DFT results

formula, symmetry, case, experiment, method, remark, result
NbMo8, I4/mmm, -, -, MGGAC, -, mean density of states in a window of roughly ±0.2 eV centred on E_F 0.509 states/eV per atom
orthorhombic antiperovskite Sr3SiO, -, -, "optical gap = 0.84 eV (from a Tauc plot for a direct gap, at room temperature, by diffuse reflectance, on a pressed powder)", HSE12s, -, computed E_g 0.69 eV
WNiSi, -, "(001) film, about 10 Å thick (on the ordered crystal's own axes), with Ti for the outermost W", -, HSEsol, -, computed E_g 0.00 eV
MgIn2, Cm, "(0 1 0) surface plane, film thickness 6.7 Å", -, r2SCAN, -, E_surf 0.48 J/m²
CoNiGeSi, Pmm2, "(110) surface, 8.9 Å film", -, PBEsol, -, average distance from each atom to its closest neighbor 2.316 Å; slab thickness between the outermost nuclei 7.090 Å; separation of the closest pair of atoms 2.267 Å
Ag7Cu, P4/mmm, "(1 1 0) surface plane, film thickness 4.0 Å", -, r2SCAN, -, work function 4.42 eV
MgAuSb, F-43m, "(1 1 0) surface plane, film thickness 6.8 Å", -, HSE06, -, work function 4.28 eV
Mn2FeTaO6, R3, "neutral antisite Mn on the Fe sublattice (Mn_Fe), relative to the pure elements, supercell of 40 atoms", -, HSE06, doubtful: it includes the strain energy of another functional's geometry, formation energy E_f 0.14 eV
Hf3CoSi3, C2/m, "As substituting for Si (next to 3 Co, 5 Hf and 1 Si), 1 in 18", -, r2SCAN, -, unit-cell parameter a 9.819 Å; b lattice parameter 3.809 Å; cell length c 12.67 Å; average nearest-neighbor distance at the 9-coordinate dopant site 2.593 Å; volume change per atom 0.265 %
Ba3AlO5, I4/mcm, "substitutional Y on the Ba site (Y_Ba) (10-fold site), 1 out of 24", -, SevenNet-l3i5 (machine-learned potential), -, substitutional energy -2.56 eV
ruthenium monoboride, Immm, "(0 1 0) surface plane, film thickness 12.3 Å", -, r2SCAN+SOC, -, E_surf 3.20 J/m²
Au3Ag2In, P2/m, -, -, PET-OMAD-S (machine-learned potential), doubtful, G_Hill 18.83 GPa; VRH Young's modulus 53.66 GPa; Hill-averaged Poisson ratio 0.425; longitudinal acoustic velocity (polycrystalline average) 3.150 km/s; aggregate shear-wave velocity V_S 1.137 km/s; Debye temperature Θ_D from the average sound velocity 148.1 K
Ba4SiCl4, C2/m, "(1 1 0) surface plane, film thickness 13.2 Å", -, HSE06, -, E_surf 0.43 J/m²
Sc8P3S4O, R-3m, "substitutional Se on the P site (Se_P), 1 out of 6", -, PBEsol, -, substitutional energy 0.06 eV
SrTaNO2, I4cm, -, "SrTaNO2 (perovskite, I4/mcm): optical gap = 2.1 eV (powder, from absorption onset wavelength, diffuse reflectance)", optB88-vdW, -, computed largest energy gap near the Fermi level 1.430 eV; computed ε(lowest unoccupied) − ε(highest occupied) 1.430 eV
LaCo2Zn5, Immm, "neutral Zn self-interstitial (Zn_i), 32-atom simulation cell", -, PBEsol, -, mean density of states in a window of roughly ±0.4 eV centred on E_F 0.636 states/eV per atom